Simulation summary

Crystal & Space group & System & Method & Result & experiment \\
\hline
rhombohedral FeCr$_{3}$S$_{6}$ & R3, rhombohedral & - & DFT (PBEsol) & calculated energy band gap 0.00 eV & - \\
Y2BeThO6 & Cmc21 & - & DFT (r2SCAN) & formation enthalpy -3.67 eV atom⁻¹ & - \\
monoclinic CsCuCl$_{5}$ & C2/c, monoclinic & - & DFT (PBE) & net magnetization 0.14 μ_B/atom & - \\
tetragonal K$_{2}$CoMnO$_{4}$ & I$\bar{4}$, tetragonal & - & r2SCAN+U & net magnetization 0.00 μ_B/atom & - \\
monoclinic RbNi$_{2}$P$_{2}$ & C2/m, monoclinic & - & r2SCAN+rVV10 & V/N 19.6 Å3/atom & - \\
cubic TiSnO3 & Pm-3m & - & hybrid DFT (HSE06) & calculated energy band gap 2.02 eV & TiSnO3 (R-3): band gap 1.82 eV (powder, diffuse reflectance) \\
CsCl-type TlBr & Pm-3m & - & DFT (r2SCAN) & V/N 31.9 Å3/atom & volume 31.52 Å³/atom (diffraction) \\
Mn2OsPdSb2 & P-4m2 & - & DFT (PBE) & calculated energy band gap 0.00 eV & - \\
Al3BiO6 & No. 147 & - & r2SCAN+rVV10 & shear modulus of elasticity 52 GPa; Young modulus 126 GPa & - \\
Ba2MgBi6 & Fm-3m & - & r2SCAN+rVV10 & net magnetization 0.00 μ_B/atom & - \\
orthorhombic MgCd$_{2}$S$_{3}$ & Imm2, orthorhombic & - & r2SCAN+rVV10 & bulk modulus B$_{0}$ 62 GPa & - \\
orthorhombic CrAs$_{3}$O$_{6}$ & Aem2, orthorhombic & - & r2SCAN+U & mass density 4.34 g/cm3; E$_{compound}$ − E$_{competing}$ phases 80 meV/atom & - \\
cubic Sr$_{2}$CrMoO$_{6}$ & Fm$\bar{3}$m, cubic & double counting: following, kelvin: 600 & PBEsol+DMFT at 600 K, paramagnetic & PM-state E$_{gap}$ (DMFT) 0.0 eV; largest dynamically screened local magnetic moment along a single axis in the paramagnetic phase (DMFT) 2.6 μ_B & - \\
rhombohedral CsSrCl$_{3}$ & R$\bar{3}$, rhombohedral & - & r2SCAN+rVV10 & V/N 37.9 Å3/atom & - \\
hexagonal Li$_{6}$B$_{7}$C$_{5}$ & P$\bar{6}$2m, hexagonal & - & DFT (PBE) & net magnetization 0.00 μ_B/atom & - \\
monoclinic PdRhTe$_{2}$I$_{2}$ & C2/m, monoclinic & - & hybrid DFT (HSE06) & calculated energy band gap 0.44 eV & - \\
rhombohedral PtSnSe & R3, rhombohedral & - & DFT (PBE) & calculated smallest valence-to-conduction band separation at the same k-point 0.72 eV & - \\
rhombohedral MgSnF$_{6}$ & R$\bar{3}$, rhombohedral & - & hybrid DFT (HSE06) & calculated energy band gap 7.80 eV & - \\
BaZn3SnN4 & Cm & - & DFT (r2SCAN) & net magnetization 0.00 μ_B/atom & - \\
monoclinic Hf$_{2}$Se$_{3}$S$_{3}$ & Pm, monoclinic & - & r2SCAN+rVV10 & mass density 6.58 g/cm3; E$_{compound}$ − E$_{competing}$ phases 11 meV/atom; energy of cohesion 5.14 eV atom⁻¹ & - \\
Zr15O2 & P-3 & - & DFT (PBEsol) & V/N 20.1 Å3/atom & - \\
hexagonal PF$_{5}$ & P6$_{3}$/mmc, hexagonal & - & r2SCAN+D4 & net magnetization 0.00 μ_B/atom & - \\
rhombohedral Ar$_{4}$CsKTe & R3m, rhombohedral & - & DFT (r2SCAN) & calculated energy band gap 2.13 eV & - \\
U2SnN2 & I4/mmm & - & DFT (r2SCAN) & calculated energy band gap 0.00 eV & - \\